DFT results

Bi₂InS₄I (C2/m, monoclinic), +1.5% biaxial strain parallel to (001) / PET-MAD-S 1.6 (machine-learned potential) / V/N: 27.7 Å^3/atom
Ir₄Rh₅Ni (P4/mmm, tetragonal) / LDA / DOS within ~0.2 eV of E_F: 1.258 states/eV per atom
YScInN3 (Imm2), +1.5% uniaxial strain along [001], other dimensions held / MS2 / effective mass of electrons: 0.41 m0
InNbO₄ (P2/c, monoclinic), +2% equibiaxial strain in (001), other strain components zero / HSE06 / calculated minimum direct band gap: 4.859 eV / average in-plane stress (σ_xx + σ_yy)/2 (tensile > 0): 7.490 GPa
Lu₆TeSSe (Cm, monoclinic) / PBEsol / mean first-shell distance ⟨R⟩ for the Lu site: 3.024 Å
NbAu2 (Immm) / PBEsol / DOS within ~0.2 eV of E_F: 0.524 states/eV per atom / average v_F: 4.198 10⁵ m/s
ZrRuFeSn (P-43m, cubic) / BLYP (remark: doubtful: it includes the strain energy of another functional's geometry) / E_form: -0.24 eV/atom
ScGaO₃ (R-3c, rhombohedral) / SevenNet-l3i5 (machine-learned potential) / softest optical mode frequency at q = 0 (negative if unstable): -243.3 cm^-1
Tl₂MgFCl₃ (Immm, orthorhombic) / CHGNet 0.3.0 (machine-learned potential) / V/N: 25.6 Å^3/atom
In3Al3Se2Te4 (Cm), +1% biaxial strain in the (001) plane / r2SCAN+D3(BJ) / V/N: 32.6 Å^3/atom
Ti5Mo4Co (P4/mmm) / SOGGA / V/N: 14.7 Å^3/atom
Na₃CaYS₄ (P-43m, cubic) / PBEsol / calculated E_gap: 2.98 eV
KAuC2N2 (R-3m) / PBEsol / calculated minimum direct band gap: 3.264 eV
AsP (C2/m, monoclinic), at a pressure of 0.5 GPa / PBEsol / DOS within ~0.2 eV of E_F: 0.248 states/eV per atom / average v_F: 8.392 10⁵ m/s
CaLa₂Nb₂O₉ (I4/mmm, tetragonal) / PBEsol / V/N: 13.6 Å^3/atom
PtS (P4₂/mmc, tetragonal), -1.5% biaxial strain parallel to (001) / GFN1-xTB (tight binding) (remark: doubtful: it relaxed to a cell whose proportions differ from the given one's by over 8%) / V/N: 18.4 Å^3/atom; vs experiment: unstrained PtS (P42/mmc): volume = 18.36 Å³/atom (diffraction)
CaSn₂S₃ (P-3m1, trigonal), at a pressure of 1.5 GPa / HSE06 / threshold energy for strong absorption (10 per micrometer): 2.334 eV / reflectance R at λ = 589 nm: 34.09 % / index of refraction at 589 nm: 3.789 / 589 nm extinction coefficient: 0.241 / index of refraction at 193 nm: 1.264 / 193 nm extinction coefficient: 2.331
SrPb₅Te₆ (C2/m, monoclinic), +3% biaxial strain parallel to (001) / r2SCAN / effective mass of electrons: 0.21 m0
NiGe₂SeTe₂ (I4/mmm, tetragonal) / PET-OMat-S (machine-learned potential) (remark: not the ground state) / stiffness matrix element C44: 18.27 GPa / Poisson's ratio ν_H in the Hill approximation: 0.243 / longitudinal sound speed in the polycrystalline material: 3.636 km/s / transverse acoustic velocity v_T in polycrystalline form: 2.119 km/s / Debye temperature from elastic wave velocities: 245.5 K
KCdGeO₃F (P-6m2, hexagonal), at the lattice parameters of KSrGeO₃F / LAK (remark: doubtful) / hole effective mass m_h* harmonically averaged over directions: 3.277 m0
Ru₃Mo₃Ni₂ (P4mm, tetragonal) / HSE06 / V/N: 13.4 Å^3/atom
Pd7Cu2 (C2/m) / EAM (force field) / G_VRH: 49.59 GPa / aggregate Young's modulus Y (VRH): 136.3 GPa / Poisson's ratio ν_H in the Hill approximation: 0.374 / longitudinal sound speed in the polycrystalline material: 4.661 km/s / transverse acoustic velocity v_T in polycrystalline form: 2.091 km/s / Debye temperature from elastic wave velocities: 290.1 K
WSi8 (I4/mmm) / SG4 / DOS within ~0.2 eV of E_F: 0.343 states/eV per atom
Li₂GeTe₃ (Imm2, orthorhombic) / LDA / E_form: -0.45 eV/atom
SnGeO4 (I-4) / MACE-MPA-0 (machine-learned potential) / E_form: -1.66 eV/atom
LiTaPtZn (F-43m) / LAK / E_form: -0.52 eV/atom
W₃TaS₂Se₄Te₂ (P3m1, trigonal) / vdW-DF2 (remark: doubtful: it includes the strain energy of another functional's geometry) / E_form: -0.35 eV/atom
Sr₂SO (Pmma, orthorhombic) / MACE-MPA-0 (machine-learned potential) / E_form: -2.28 eV/atom
MoNbCN (C2/m, monoclinic) / PBEsol / E_form: -0.56 eV/atom
CsHgAs₃O₆ (R3, rhombohedral) / PBEsol / calculated minimum direct band gap: 1.813 eV
RuCuCo₂Al₄ (I4/mmm, tetragonal) / PET-OMat-S (machine-learned potential) / bulk elastic modulus: 165 GPa
Sr₂Au₆Ge (Fm-3m, cubic), at the lattice parameters of Sr₂Au₆Sn / MS1 / DOS within ~0.2 eV of E_F: 0.314 states/eV per atom